Simulation summary

According to HSE06@PBE, Na6AsPO8 (space group P23) has a theoretical smallest direct gap of 5.259 eV. According to PET-MAD-S 1.6 (machine-learned potential), ZrTaTi2Si4 (space group Pmmm) has a lowest optical phonon at the zone centre (negative if imaginary) of -102.8 cm⁻¹. Measurements on unstrained Cu2MnGeS4 (Pmn21) find an ordered moment of 4.3 μB (for Mn, neutron diffraction). According to DFT (PBE), orthorhombic Cu2MnGeS4 ([001]–[100] shear strain: +3%) has a largest spin moment on one atom of 4.151 μB, an energy relative to the unstrained cell of 1.261 meV/atom and a shear stress of 0.691 GPa. In experiments on unstrained CdTe (F-43m), the highest zone-centre phonon is 141 cm⁻¹ (Raman scattering). At the Stillinger-Weber (force field) level, wurtzite cadmium telluride (space group P6_3mc, no. 186) ((0001) biaxial strain, ε = +1%) (remark: without LO-TO splitting) shows a highest zone-center phonon frequency of 202 cm⁻¹. According to DFT (PBEsol), a free-standing 2D crystal of ZrPtSe2Te2 (strained +3% along both in-plane axes) has a hole mass (harmonic mean over directions) of 1.327 m_e, an energy relative to the unstrained cell of 16.52 meV/atom and a mean in-plane stress, positive in tension of 2.090 N/m. According to PBE+D3, Ga5InN6 (space group P3m1, no. 156) has a mean electron effective mass of 0.14 electron masses. At the PBE0@PBE level, Sn3HfF10 (space group Pmmm, no. 47) shows a theoretical band gap of 4.06 eV. According to DFT (PBEsol), SrAgSCl (space group P4/nmm, no. 129) has a hole mass (harmonic mean over directions) of 0.811 m_e.